| Formula | Symmetry | Functional | Atomic volume [Å^3/atom] | lab value |
|---|---|---|---|---|
| Nb2MoSi6 | C222 | DFT (r2SCAN) | 14.1 | - |
| LaRu2As2 | I4/mmm | PET-OMAD-S (machine-learned potential) | 18.3 | - |
| Li3AlGa2O6 | C2/m | DFT (PBEsol) | 8.6 | - |
| MnCoAl2 | P4/mmm | DFT (PBE) | 12.2 | - |
| mercury indium sulfide thiospinel | - | DFT (PBE) | 24.1 | volume 22.57 Å³/atom (diffraction) |
| α-Na2MgPb | - | SevenNet-l3i5+D3(BJ) (machine-learned potential) | 27.6 | volume 28.75 Å³/atom (293 K, diffraction) |
| PtPdTe4 | P21/c | DFT (r2SCAN) | 24.7 | - |
| cubic strontium hafnate | - | vdW-DF-C09 | 13.8 | - |
| CeSi (cerium monosilicide) | Pnma | PET-OMat-S (machine-learned potential) | 23.3 | volume 24.42 Å³/atom (diffraction) |
| ZnO (zinc(II) oxide) | P42/mnm | rigid-ion Morse (force field) | 12.1 | ZnO (P63mc): volume 11.90 Å³/atom (293 K, diffraction) |
| ZrSn2S6 | C2/m | DFT (LDA) | 21.4 | - |
| B3 aluminium phosphide | - | SevenNet-0 (machine-learned potential) | 20.8 | - |